Compound	Space group	Method	Result	lab value
bcc Na	-	r2SCAN+D3	aggregate shear modulus 3.12 GPa; isotropic Young's modulus 8.31 GPa; ν (polycrystalline) 0.332; C11 9.4 GPa; C12 7.6 GPa; C13 7.6 GPa	shear modulus = 2.53 GPa, Young's modulus = 6.8 GPa (bcc), Poisson's ratio = 0.342 (bcc), C11 = 7.32 GPa (single crystal, 298 K), C12 = 6.45 GPa (bcc, single crystal, 298 K)
LaPdBi	F-43m	B3LYP	calculated band gap 0.86 eV	band gap = 0.05 eV (polycrystal, thermal activation of resistivity above room temperature)